DFT results

[r²SCAN] CaCu3PdZn2 (Fmm2), +1.6% biaxial strain in the (001) plane, other dimensions held: mean nearest-neighbour (NN) spacing = 2.557 Å, minimum distance from Pd to its nearest neighbors = 2.570 Å, distance from palladium to the furthest atom in its first coordination sphere = 3.076 Å
[SevenNet-0 (machine-learned potential)] orthorhombic Hf4CO (Cmmm, No. 65) (remark: without LO-TO splitting): maximum zone-center phonon frequency (no LO-TO splitting) = 497 cm⁻¹
[CHGNet 0.3.0+D3(BJ) (machine-learned potential)] rocksaline MgMoN2, uniaxial strain ∥ [11-20]: +0.5%: ΔE vs. the undeformed cell = 0.152 meV atom⁻¹, uniaxial normal stress (compression negative) = 1.009 GPa
[HSE] PdPtSi2 (Pmc21): atomic volume = 14.8 A^3/atom
[LDA] B1 zinc oxide: atomic volume = 9.4 A^3/atom; vs expt.: ZnO (P63mc): volume 11.80 Å³/atom (diffraction)
[SevenNet-0 (machine-learned potential)] orthorhombic SrPdSi2 (Cmcm, No. 63): lowest optical phonon frequency at Γ (imaginary shown as negative) = 53.97 cm⁻¹
[PET-OMat-S (machine-learned potential)] MnCo4Al2Ga (Pmmm): lowest optical phonon frequency at Γ (imaginary shown as negative) = 97.83 cm⁻¹
[LDA] fcc cobalt, parallel (FM) spin order: magnetic moment = 1.60 μB/atom; vs expt.: Co (fcc, Fm-3m): saturation moment per atom 1.7 μB (approximate value)
[HSE] HgZn3Te4 (I-42m): ΔH_f = -0.53 eV atom⁻¹
[r²SCAN] Mg5MnPt6 (Immm) (remark: not the ground state): near-Fermi-level density of states (DOS, window half-width ≈ 0.4 eV) = 0.229 states/eV per atom, spin polarization around the Fermi energy = -7.43 %, modulus of rigidity (Hill average) = 65.74 GPa, E_Hill = 171.0 GPa, largest atomic spin magnetic moment = 4.207 Bohr magnetons, ν_VRH = 0.300
[CAM-B3LYP] tetragonal carbon dioxide (P42/mnm, No. 136), pressure: 4 GPa: calculated minimum direct band gap = 12.45 eV
[HSE] chalcopyrite copper gallium telluride (I-42d, No. 122), uniaxial strain ∥ [110]: +0.5%: avg. transverse strain ε_T = -0.131 %
[AM05] tetragonal Ca4SbAsBr2 (I-4m2, No. 119): hole effective mass (harmonic mean over directions) = 0.544 m0
[GGA-PBEsol] Na4CdAs2 (R-3m) (remark: doubtful): direction-averaged optical dielectric constant = 7.001, mean long-wavelength refractive index = 2.646
[PET-OMat-S (machine-learned potential)] hexagonal Mo3Ru2Ni (P-6m2, No. 187): elastic stiffness constant C44 = 94.04 GPa, ν_VRH = 0.356, v_L (polycrystal) = 5.612 km/s, polycrystalline transverse sound velocity = 2.656 km/s, θ_D^el = 366.1 K
[r²SCAN] monoclinic SrCaRh2O6 (C2/m, No. 12): density = 6.155 g cm⁻³, mean nearest-neighbour (NN) spacing = 2.079 Å, lattice parameter a = 9.974 Å, unit-cell parameter b = 3.144 Å, β angle of the conventional unit cell = 90.14 °, average of the 6 shortest interatomic distances from the Rh site = 2.013 Å
[GGA-PBEsol] cubic Mn2CoIn (F-43m, No. 216) (remark: doubtful): magnetic moment = 0.49 μB/atom; vs expt.: saturation moment per atom 0.475 μB (polycrystal, 5 K, SQUID)
[SevenNet-0 (machine-learned potential)] tetragonal magnesium antimonate (P-421m, No. 113), keeping the MgBi2O6 lattice: elastic stiffness constant C44 = 43.86 GPa, ν_VRH = 0.188, v_L (polycrystal) = 5.215 km/s, polycrystalline transverse sound velocity = 3.232 km/s, θ_D^el = 442.9 K
[r²SCAN] rhombohedral Sn3Si2 (R-3m, No. 166), biaxially strained by +1% in the (0001) plane: strain perpendicular to the (0001) plane = -0.422 %
[r2SCAN+D3(BJ)] monoclinic C2HCl5 (P21/c, No. 14): calculated band gap = 5.04 eV
[GGA-PBEsol] tetragonal WMo2Co2 (I4mm, No. 107): near-Fermi-level density of states (DOS, window half-width ≈ 0.2 eV) = 1.162 states/eV per atom, spin polarization around the Fermi energy = -37.88 %, largest atomic spin magnetic moment = 0.886 Bohr magnetons
[GGA-PBEsol] Co2AlGa2 (P-3m1): incompressibility = 154 GPa
[HISS] NbRu4Al3 (Cmmm), -1.6% biaxial strain in the (100) plane: atomic volume = 13.3 A^3/atom
[MACE-MPA-0 (machine-learned potential)] trigonal MnCo3Ga2 (P-3m1, No. 164), uniaxial strain ∥ [1-100]: +2.4%: ΔE vs. the undeformed cell = 4.565 meV atom⁻¹, uniaxial normal stress (compression negative) = 4.911 GPa